First-principles data

At the PBEsol level, 21R-SiC [R3m] shows a volume of 10.5 Å^3/atom. In experiments on SiC (P3m1), the volume is 10.35 Å³/atom (diffraction).
At the vdW-DF-C09 level, PbSiP₂ [R3m] shows a volume of 26.0 Å^3/atom.